Cl5Cs3Mg (I4/mcm, no. 140)
functional: a hybrid's calculation of manganese's light (HSE06 ΔSCF on r2SCAN+U's structure, scaled to measurement)
energy of Mn²⁺'s emission: 2.26 eV

AsCu3Pd (P2_1/m, no. 11)
functional: r2SCAN meta-GGA
density: 9.27 g/cm³
cohesive energy: 3.81 eV/atom
states at Fermi level: 0.391 per eV per atom

GdO3Si (P2_1/c, no. 14)
functional: HSE06 hybrid DFT
theoretical least direct gap: 5.11 eV

Ga2S3 (I-4)
functional: r2SCAN meta-GGA
bulk modulus: 41 GPa
lab value: Ga2S3 (Cc): bulk modulus 49 GPa (powder, high-pressure X-ray diffraction data of Lai et al.)

Be2GeP4Sn (I-4, no. 82)
functional: r2SCAN+rVV10
theoretical band gap: 1.12 eV

PSe2Ti2 (P6_3/mmc, no. 194)
functional: r2SCAN meta-GGA
shear modulus: 26 GPa
Young's modulus: 64 GPa

La3Pd3Sn2 (Cmcm, no. 63)
functional: r2SCAN meta-GGA
density: 8.04 g/cm³
cohesive energy: 4.68 eV/atom
states at Fermi level: 0.781 per eV per atom

O28PTa7Zn8 (Pm, no. 6)
functional: r2SCANh
volume: 13.1 Å³/atom

Ge2Ir24O3 (P-1, no. 2)
functional: r2SCAN meta-GGA
net moment: 0.00 μB/atom

Sr5Bi2Te2 (P21/c)
functional: r2SCAN+rVV10
shear modulus: 18 GPa
Young's modulus: 45 GPa

Ag5AlSn2 (Pmm2, no. 25)
functional: r2SCAN meta-GGA
density: 8.83 g/cm³
energy above competing phases: 117 meV/atom
cohesive energy: 2.98 eV/atom
states at Fermi level: 0.27 per eV per atom

TaO2F (R32)
functional: r2SCAN meta-GGA
bulk modulus: 107 GPa
lab value: TaO2F (Pm-3m): bulk modulus 36 GPa

CaCdO5Te (C2, no. 5), point defect V_O (q = 0)
functional: r2SCAN meta-GGA
change of the net moment by a vacancy: 0.00 μB

perovskite CdO3Ti (Pnma, no. 62)
functional: r2SCAN+U
energy of formation: -2.53 eV/atom
lab value: CdO3Ti (R-3): formation enthalpy -1231 kJ/mol (298 K, Barin's thermochemical tables)

LiSm4Ni (F-43m), (111) surface, no spin
functional: r2SCAN meta-GGA
surface energy: 0.88 J/m2

chalcopyrite As2MgSi
functional: r2SCAN, quasi-harmonic to first order
mean linear thermal expansion at 300 K by r2SCAN: 5.0 10⁻⁶/K
mean linear thermal expansion from 300 to 1000 K by r2SCAN: 5.8 10⁻⁶/K
mean Grüneisen parameter at 300 K by r2SCAN: 0.61
thermal pressure coefficient at 300 K by r2SCAN: 0.95 MPa/K
thermal expansion along a at 300 K by r2SCAN: 8.9 10⁻⁶/K
thermal expansion along b at 300 K by r2SCAN: 8.9 10⁻⁶/K

LaMn2Ni3 (Cmmm, no. 65), (041) surface
functional: r2SCAN meta-GGA
surface energy: 1.56 J/m2

GdS3Sc (Pnma, no. 62)
functional: r2SCAN meta-GGA
bulk modulus: 80 GPa

C2HfHg2Ti2 (R-3m, no. 166)
functional: r2SCAN meta-GGA
bulk modulus: 132 GPa

Ni3SnN (Pm-3m)
functional: r2SCAN meta-GGA
net moment: 0.00 μB/atom

Mg3O6W (R-3, no. 148)
functional: r2SCAN meta-GGA
bulk modulus: 146 GPa

AlAs2GaO8 (P-1, no. 2), (010) surface
functional: band alignment in G0W0 (on r2SCAN's bands)
ionisation energy by G0W0: 10.72 eV
electron affinity by G0W0: 5.64 eV

IrTe2Zr6 (P-62m, no. 189), element: Ir
functional: r2SCAN meta-GGA
surface energy of the lowest termination of the easiest face: 0.62 J/m²
work function of the lowest termination of the easiest face: 4.75 eV
share of Ir in the easiest face as seen from above: 4 %

Ca2La2NiO6(O2) (P21/c)
functional: r2SCAN meta-GGA
density: 5.42 g/cm³
energy above competing phases: 30 meV/atom
cohesive energy: 5.68 eV/atom

AgCu3O4 (P2/m, no. 10)
functional: HSE06 hybrid DFT
theoretical band gap: 1.36 eV

Mn16Nb15Si (Fm-3m, no. 225)
functional: r2SCAN meta-GGA
density: 8.53 g/cm³
cohesive energy: 4.76 eV/atom
states at Fermi level: 0.25 per eV per atom

Ir4Al5 (I4/mmm)
functional: r2SCAN meta-GGA
remark: the magnetic order is undecided
largest atomic moment: 0.34 μB
magnetisation: 0.10 T
size of the spin polarisation at Fermi level: 38 %
lead of parallel spins over the best other order: 1 meV per magnetic atom

ScTaFe2 (Fm-3m), (111) surface
functional: r2SCAN meta-GGA
surface energy: 2.30 J/m2

Al2TiV (I4/mmm, no. 139), (112) surface
functional: DFT (PBEsol)
surface energy: 1.95 J/m2

Ag11BeMg4 (P4mm, no. 99)
functional: r2SCAN meta-GGA
net moment: 0.00 μB/atom

BeHg2S4Zn (I-4, no. 82)
functional: r2SCAN meta-GGA
density: 6.02 g/cm³
energy above competing phases: 35 meV/atom
cohesive energy: 2.89 eV/atom

chalcopyrite AgInTe2, point defect V_In (q = 0), In-rich
functional: r2SCAN+rVV10
defect formation energy: 2.75 eV